A two-dimensional (2D) nanosheet of cadmium bromide (CdBr₂) was studied in HSE06@PBE, where its conduction band minimum below the vacuum level equals 3.64 eV. PtZrSe₄ (P2/m) (P = 3 GPa) was studied in optB88-vdW, where its average volume per atom equals 22.4 A^3/atom. CrCaF₅ (C2/c) was studied in PBE+U, where its computed lowest unoccupied minus highest occupied band energy on the Brillouin-zone sampling grid (can exceed the band gap, 0 if smaller than 0.1 eV) equals 3.55 eV. Measurements on Au (Fm-3m) find a volume of 16.88 Å³/atom (293 K, diffraction). Within TPSS, dhcp gold is found to have an average volume per atom of 17.5 A^3/atom.